Simulation summary

In the lab, Li2UO4 (Pnma) shows a volume of 11.73 Å³/atom (diffraction). Li2UO4 (Pbam) was studied in r2SCAN, where its volume equals 11.7 Å³/atom.

Within r²SCAN+rVV10, orthorhombic GeTeSe (I212121, No. 24) is found to have a volume of 30.8 Å³/atom.

orthorhombic Ba2Pd2Ge (Fdd2, No. 43) was studied in r2SCAN, where its volume equals 26.3 Å³/atom.

Within HSE06, SD-Li2PO2N is found to have a volume of 9.5 Å³/atom.

Within r2SCAN, Dy2CoTiO6 (P21/c) is found to have a volume of 11.2 Å³/atom.

Experiment gives Os2Si3 (P-4c2) a volume of 13.75 Å³/atom (diffraction). tetragonal Os2Si3 (P-4c2, No. 116) was studied in r2SCAN, where its volume equals 14.0 Å³/atom.

Within r2SCAN, LuOs2 (P63/mmc) (no spin) is found to have a volume of 17.3 Å³/atom.

monoclinic LiBa2ReN4 (P21/m, No. 11) was studied in r2SCAN, where its volume equals 17.3 Å³/atom.

rhombohedral LiH3F4 (R32, No. 155) was studied in PBE, where its volume equals 9.2 Å³/atom.

orthorhombic ordered LiHg0.5Cd0.5OBr0.5Cl0.5 (Pmma, No. 51) was studied in PBE, where its volume equals 19.1 Å³/atom.

trigonal Ni3AgAs2Se2 (P-3m1, No. 164) (no spin) was studied in r2SCAN, where its volume equals 16.2 Å³/atom.

hexagonal CsKPd (P-62m, No. 189) was studied in PBE, where its volume equals 41.3 Å³/atom.

orthorhombic Y2Pt (Pnma, No. 62) (no spin) was studied in r2SCAN, where its volume equals 25.2 Å³/atom.

Within r2SCAN, monoclinic TlBiF4 (P21/m, No. 11) is found to have a volume of 16.0 Å³/atom.

Within r2SCAN, hexagonal Mn2CuBe3 (P63/mmc, No. 194) is found to have a volume of 10.2 Å³/atom.

Within r2SCAN, monoclinic BaHg(CO3)2 (P21/c, No. 14) is found to have a volume of 15.8 Å³/atom.